Simulation summary

At the r2SCAN+U+rVV10 shifted to the HSE06 gap level, the radium vanadium bromide Ra₂VBr₆ [P2₁/c] shows a long-wavelength refractive index of 1.87, a high-frequency dielectric constant ε∞ of 3.48, a n(589 nm) of 1.90, a zero-frequency electronic birefringence Δn(0) of 0.016, an optical anisotropy Δn (589 nm) of 0.017 and a Vd of 36. At the r2SCAN shifted to the HSE06 gap level, In₃Sb₅O₁₂ [I4̄3m] shows a long-wavelength refractive index of 2.18, a high-frequency dielectric constant ε∞ of 4.73, a n(589 nm) of 2.26, a Vd of 18, a direct absorption edge (α = 1 μm⁻¹) of 3.57 eV and a calculated absorption edge offset above Eg of 0.02 eV. At the r2SCAN shifted to the HSE06 gap level, MgAu2O4 [I41/a] shows a long-wavelength refractive index of 2.52, a high-frequency dielectric constant ε∞ of 6.37, a n(589 nm) of 2.67, a zero-frequency electronic birefringence Δn(0) of 0.166, an optical anisotropy Δn (589 nm) of 0.186 and a Vd of 13. At the r2SCAN+rVV10 shifted to the HSE06 gap level, the potassium sodium gallium arsenide K₂NaGaAs₂ [Ibam] shows a long-wavelength refractive index of 2.66, a high-frequency dielectric constant ε∞ of 7.07, a n(589 nm) of 3.26, a zero-frequency electronic birefringence Δn(0) of 0.177, an optical anisotropy Δn (589 nm) of 0.211 and a direct absorption edge (α = 1 μm⁻¹) of 1.85 eV. According to r2SCAN+rVV10 shifted to the HSE06 gap, C₆H₁₀N₄O₆ [C2/c] has a long-wavelength refractive index of 1.68, a high-frequency dielectric constant ε∞ of 2.81, a n(589 nm) of 1.71, a zero-frequency electronic birefringence Δn(0) of 0.327, an optical anisotropy Δn (589 nm) of 0.356 and a Vd of 31. At the r2SCAN shifted to the HSE06 gap level, Ba₂NF [R3m] shows a long-wavelength refractive index of 2.23, a high-frequency dielectric constant ε∞ of 4.96, a n(589 nm) of 2.41, a zero-frequency electronic birefringence Δn(0) of 0.041, an optical anisotropy Δn (589 nm) of 0.041 and a direct absorption edge (α = 1 μm⁻¹) of 2.51 eV. According to r2SCAN+U shifted to the HSE06 gap, the sodium calcium manganese fluoride Na₂CaMnF₆ [R3] has a long-wavelength refractive index of 1.40, a high-frequency dielectric constant ε∞ of 1.97, a n(589 nm) of 1.41, a zero-frequency electronic birefringence Δn(0) of 0.003, an optical anisotropy Δn (589 nm) of 0.003 and a Vd of 84. At the r2SCAN shifted to the HSE06 gap level, BeAsH [Pmc2₁] shows a long-wavelength refractive index of 2.68, a high-frequency dielectric constant ε∞ of 7.17, a n(589 nm) of 2.93, a zero-frequency electronic birefringence Δn(0) of 0.375, an optical anisotropy Δn (589 nm) of 0.431 and a direct absorption edge (α = 1 μm⁻¹) of 2.18 eV. According to r2SCAN shifted to the HSE06 gap, Bi₂O₂S [Pnnm] has a long-wavelength refractive index of 2.95, a high-frequency dielectric constant ε∞ of 8.70, a n(589 nm) of 3.28, a zero-frequency electronic birefringence Δn(0) of 0.227, an optical anisotropy Δn (589 nm) of 0.325 and a direct absorption edge (α = 1 μm⁻¹) of 2.62 eV. According to r2SCAN+U+rVV10 shifted to the HSE06 gap, CuCo2Cl6 [C2/c] has a long-wavelength refractive index of 1.87, a high-frequency dielectric constant ε∞ of 3.49, a n(589 nm) of 2.00, a zero-frequency electronic birefringence Δn(0) of 0.135, an optical anisotropy Δn (589 nm) of 0.268 and a direct absorption edge (α = 1 μm⁻¹) of 2.41 eV. At the r2SCAN+rVV10 shifted to the HSE06 gap level, K₄Au₂SbP [Amm2] shows a long-wavelength refractive index of 2.66, a high-frequency dielectric constant ε∞ of 7.05, a n(589 nm) of 3.31, a zero-frequency electronic birefringence Δn(0) of 0.566, an optical anisotropy Δn (589 nm) of 1.010 and a direct absorption edge (α = 1 μm⁻¹) of 1.94 eV. According to r2SCAN+rVV10 shifted to the HSE06 gap, the sodium silver chloride NaAgCl₄ [P2₁/c] has a long-wavelength refractive index of 2.26, a high-frequency dielectric constant ε∞ of 5.09, a n(589 nm) of 3.07, a zero-frequency electronic birefringence Δn(0) of 0.349, an optical anisotropy Δn (589 nm) of 0.538 and a direct absorption edge (α = 1 μm⁻¹) of 2.08 eV. At the r2SCAN shifted to the HSE06 gap level, the cesium strontium vanadium oxide Cs₂SrV₂O₇ [C2/c] shows a long-wavelength refractive index of 1.81, a high-frequency dielectric constant ε∞ of 3.28, a n(589 nm) of 1.85, a zero-frequency electronic birefringence Δn(0) of 0.088, an optical anisotropy Δn (589 nm) of 0.094 and a Vd of 31. At the r2SCAN shifted to the HSE06 gap level, RbSbB₂O₆ [Cc] shows a long-wavelength refractive index of 1.67, a high-frequency dielectric constant ε∞ of 2.79, a n(589 nm) of 1.69, a zero-frequency electronic birefringence Δn(0) of 0.076, an optical anisotropy Δn (589 nm) of 0.079 and a Vd of 56. According to r2SCAN+rVV10 shifted to the HSE06 gap, KHg(CN)₂I [Cmcm] has a long-wavelength refractive index of 1.89, a high-frequency dielectric constant ε∞ of 3.57, a n(589 nm) of 1.96, a zero-frequency electronic birefringence Δn(0) of 0.045, an optical anisotropy Δn (589 nm) of 0.052 and a Vd of 16. At the r2SCAN+U+rVV10 shifted to the HSE06 gap level, the rubidium bismuth chromium chloride RbBiCrCl₆ [C2] shows a long-wavelength refractive index of 1.76, a high-frequency dielectric constant ε∞ of 3.10, a n(589 nm) of 1.80, a zero-frequency electronic birefringence Δn(0) of 0.050, an optical anisotropy Δn (589 nm) of 0.058 and a Vd of 29. According to r2SCAN shifted to the HSE06 gap, SrCuMg(PO4)2 [P-1] has a long-wavelength refractive index of 1.66, a high-frequency dielectric constant ε∞ of 2.74, a n(589 nm) of 1.67, a zero-frequency electronic birefringence Δn(0) of 0.057, an optical anisotropy Δn (589 nm) of 0.064 and a Vd of 61. According to r2SCAN+rVV10 shifted to the HSE06 gap, the cesium bismuth magnesium telluride CsBiMgTe₃ [P2₁/m] has a long-wavelength refractive index of 2.84, a high-frequency dielectric constant ε∞ of 8.07, a n(589 nm) of 3.50, a zero-frequency electronic birefringence Δn(0) of 0.335, an optical anisotropy Δn (589 nm) of 0.884 and a direct absorption edge (α = 1 μm⁻¹) of 2.25 eV. At the r2SCAN shifted to the HSE06 gap level, Ca5Ta4O15 [P-3m1] shows a long-wavelength refractive index of 2.03, a high-frequency dielectric constant ε∞ of 4.13, a n(589 nm) of 2.08, a zero-frequency electronic birefringence Δn(0) of 0.063, an optical anisotropy Δn (589 nm) of 0.069 and a Vd of 33. At the r2SCAN shifted to the HSE06 gap level, the sodium protactinium phosphide NaPaP₂ [R3̄m] shows a long-wavelength refractive index of 3.20, a high-frequency dielectric constant ε∞ of 10.2, a n(589 nm) of 4.62, a zero-frequency electronic birefringence Δn(0) of 0.618, an optical anisotropy Δn (589 nm) of 1.073 and a direct absorption edge (α = 1 μm⁻¹) of 2.05 eV. According to r2SCAN+U+rVV10 shifted to the HSE06 gap, the lithium barium vanadium chloride LiBaVCl₆ [P312] has a long-wavelength refractive index of 1.75, a high-frequency dielectric constant ε∞ of 3.06, a n(589 nm) of 1.79, a zero-frequency electronic birefringence Δn(0) of 0.002, an optical anisotropy Δn (589 nm) of 0.001 and a Vd of 27. At the r2SCAN+U shifted to the HSE06 gap level, LiCoP₂O₇ [P1] shows a long-wavelength refractive index of 1.85, a high-frequency dielectric constant ε∞ of 3.41, a n(589 nm) of 1.94, a zero-frequency electronic birefringence Δn(0) of 0.085, an optical anisotropy Δn (589 nm) of 0.124 and a Vd of 9.1. At the r2SCAN+U shifted to the HSE06 gap level, Mn₂Am₃Sb₃O₁₄ [R3̄m] shows a long-wavelength refractive index of 2.07, a high-frequency dielectric constant ε∞ of 4.30, a n(589 nm) of 2.25, a zero-frequency electronic birefringence Δn(0) of 0.052, an optical anisotropy Δn (589 nm) of 0.147 and a direct absorption edge (α = 1 μm⁻¹) of 2.23 eV. According to r2SCAN shifted to the HSE06 gap, the potassium lanthanum niobium oxide KLa₂NbO₆ [C2/m] has a long-wavelength refractive index of 1.96, a high-frequency dielectric constant ε∞ of 3.85, a n(589 nm) of 2.00, a zero-frequency electronic birefringence Δn(0) of 0.021, an optical anisotropy Δn (589 nm) of 0.023 and a Vd of 37. According to r2SCAN shifted to the HSE06 gap, SrTi(PO4)2 [C2/c] has a long-wavelength refractive index of 1.78, a high-frequency dielectric constant ε∞ of 3.18, a n(589 nm) of 1.82, a zero-frequency electronic birefringence Δn(0) of 0.066, an optical anisotropy Δn (589 nm) of 0.079 and a Vd of 28. According to r2SCAN+rVV10 shifted to the HSE06 gap, Tl2Hg3S4 [C2/c] has a long-wavelength refractive index of 2.87, a high-frequency dielectric constant ε∞ of 8.24, a n(589 nm) of 3.25, a zero-frequency electronic birefringence Δn(0) of 0.241, an optical anisotropy Δn (589 nm) of 0.250 and a direct absorption edge (α = 1 μm⁻¹) of 2.46 eV. At the r2SCAN shifted to the HSE06 gap level, the gadolinium scandium oxide GdScO₃ [R3̄c] shows a long-wavelength refractive index of 2.06, a high-frequency dielectric constant ε∞ of 4.23, a n(589 nm) of 2.10, a zero-frequency electronic birefringence Δn(0) of 0.095, an optical anisotropy Δn (589 nm) of 0.099 and a Vd of 40. When GdScO3 (Pnma) is measured, the refractive index is 2.17 (film, ellipsometry at 400 nm). According to r2SCAN shifted to the HSE06 gap, the strontium actinium tantalum nitride Sr₂AcTaN₄ [Pmn2₁] has a long-wavelength refractive index of 2.29, a high-frequency dielectric constant ε∞ of 5.26, a n(589 nm) of 2.41, a zero-frequency electronic birefringence Δn(0) of 0.036, an optical anisotropy Δn (589 nm) of 0.055 and a direct absorption edge (α = 1 μm⁻¹) of 3.19 eV. According to r2SCAN+U shifted to the HSE06 gap, Mn₃Cr₂Sb(PO₄)₆ [P1] has a long-wavelength refractive index of 2.16, a high-frequency dielectric constant ε∞ of 4.67, a n(589 nm) of 1.71, a zero-frequency electronic birefringence Δn(0) of 0.436, an optical anisotropy Δn (589 nm) of 0.454 and a direct absorption edge (α = 1 μm⁻¹) of 1.13 eV. At the r2SCAN+U shifted to the HSE06 gap level, HgCr₂(P₂O₇)₂ [P1̄] shows a long-wavelength refractive index of 1.77, a high-frequency dielectric constant ε∞ of 3.12, a n(589 nm) of 1.79, a zero-frequency electronic birefringence Δn(0) of 0.053, an optical anisotropy Δn (589 nm) of 0.057 and a Vd of 38. According to r2SCAN shifted to the HSE06 gap, Si₂BP [I4̄2d] has a long-wavelength refractive index of 3.13, a high-frequency dielectric constant ε∞ of 9.81, a n(589 nm) of 3.38, a zero-frequency electronic birefringence Δn(0) of 0.075, an optical anisotropy Δn (589 nm) of 0.094 and a direct absorption edge (α = 1 μm⁻¹) of 3.01 eV. At the r2SCAN+U shifted to the HSE06 gap level, Ba₂NiTeO₆ [Fm3̄m] shows a long-wavelength refractive index of 2.01, a high-frequency dielectric constant ε∞ of 4.02, a n(589 nm) of 2.05, a Vd of 31, a direct absorption edge (α = 1 μm⁻¹) of 3.89 eV and a calculated absorption edge offset above Eg of 0.55 eV.